Calculated properties

formula; space group; system; method; remark; result; measured
WSeTe; Pm; sheet, 1 layer; LDA; -; cleavage energy E_cl 0.31 J m-2; -
CrGeTe₂; P3̄m1; -; LDA; doubtful: it includes the strain energy of another functional's geometry; ΔH_f 0.10 eV/atom; -
BiSb₃Te₆; Pm; nanosheet, 1-layer-thick film; PBE+D3(BJ); -; cleavage energy E_cl 0.45 J m-2; -
hcp Ir; P63/mmc; (0001) surface, 20.0 Å film; PBE; -; DOS within ~0.2 eV of E_F 1.355 states/eV per atom; -
ZrScAg5Hg; Amm2; -; MACE-MPA-0 (machine-learned potential); -; "shear sound speed (polycrystalline) 1.774 km/s; Θ_D (elastic) 220.8 K"; -
ε-FeSi-type NiSi; -; (0 0 1) surface plane, film 8.9 angstroms in thickness; LDA; -; DOS within ~0.2 eV of E_F 0.333 states/eV per atom; -
hcp Ni; P6₃/mmc; (101̄0) surface plane, film 17.2 angstroms in thickness; EAM (force field); -; specific surface energy 1.73 J m-2; Ni (Fm-3m): mean surface energy 2.28 J/m² (crystal-vapor)
HfSnO4; Cmmm; -; r2SCAN; -; "lattice constant a 6.769 angstrom; unit-cell parameter b 6.819 angstrom; c-axis length 3.198 angstrom; density ρ 8.128 g cm⁻³; average nearest-neighbor distance 2.071 angstrom; shortest interatomic distance 2.066 angstrom"; -
Ga2Al3Sb5; Cm; Ge substituting for Sb (site 1 of 5), 1 in 15; LDA; doubtful; substitution energy 0.52 eV; -
Ag₂In₃; -; film, in (0001) orientation,, thickness ≈ 12 Å; r2SCAN+rVV10; -; vacuum work function 4.27 eV; -
AlGa3SbAs3; R3m; -; LDA; doubtful: it includes the strain energy of another functional's geometry; ΔE_mix vs. P4̄3m Al₄SbAs₃ and P4̄3m Ga₄SbAs₃ 3.715 meV atom⁻¹; -
SnGeSi₂O₈; P1; -; SevenNet-0 (machine-learned potential); -; "G_VRH 22.94 GPa; E_Hill 57.34 GPa; max. Γ phonon freq. (computed cell) 1019 cm-1; ΔE_mix vs. C2 GeSiO₄ and C2 SnSiO₄ -1.417 meV atom⁻¹; polycrystalline Poisson's ratio ν (Hill average) 0.249; isotropic aggregate V_P 4.843 km/s"; -
Sc2O3; R-3c; -; MACE-MPA-0+D3(BJ) (machine-learned potential); -; cell volume per atom 11.7 Å³/atom; Sc2O3 (Ia-3): volume 11.89 Å³/atom (296 K, diffraction)
Ga₅AlSb₆; P2; neutral V_{Ga} center (site 3 of 3), relative to the pure elements, supercell of 24 atoms; PBE; doubtful: it relaxed to a cell whose proportions differ from the given one's by over 8%; E_form 2.13 eV; -
AgAl₃; R3̄m; (0 1 0) surface plane, film 4.3 angstroms in thickness; PBEsol; -; "average nearest-neighbor distance 2.795 angstrom; slab thickness between the outermost nuclei 2.922 angstrom; shortest interatomic distance 2.765 angstrom"; -
TaV₂MoO₆; R3; -; PBEsol; doubtful; cell volume per atom 10.4 Å³/atom; -
geikielite (MgTiO3); R-3; -; SevenNet-0 (machine-learned potential); -; cell volume per atom 10.5 Å³/atom; volume 10.25 Å³/atom (diffraction)
half-Heusler ErNiSb; F-43m; -; PBEsol; -; "DOS within ~0.4 eV of E_F 1.913 states/eV per atom; spin polarization near the Fermi level -75.80 %; largest single-site spin moment (m_max) 2.628 μ_B"; -
Ba₂Sn₂Hf₃ZrO₁₂; Cm; -; MACE-MPA-0+D3(BJ) (machine-learned potential); -; cell volume per atom 14.7 Å³/atom; -
hexagonal diamond Si; P63/mmc; (0001) surface, 9.5 Å film, hydrogen-capped; WC; -; electron affinity 3.80 eV; -
CsRbCd2Br6; Fm-3m; -; WC; -; calculated E_gap 0.65 eV; -
PbSiC₂; P3m1; N_{C} center (next to 1 Si), N doping level: 25%; revPBE; doubtful; "total magnetization of the cell 0.178 μ_B; largest single-site spin moment (m_max) 0.027 μ_B"; -
Li4SiGeO6; Cm; -; r2SCAN; doubtful: it includes the strain energy of another functional's geometry; ΔE_mix vs. Cmc21 Li₂GeO₃ and Cmc21 Li₂SiO₃ 3.044 meV atom⁻¹; -
PbSnSSe; R3m; (11-20) surface, 10.7 Å film; PBE; -; calculated E_gap 0.60 eV; -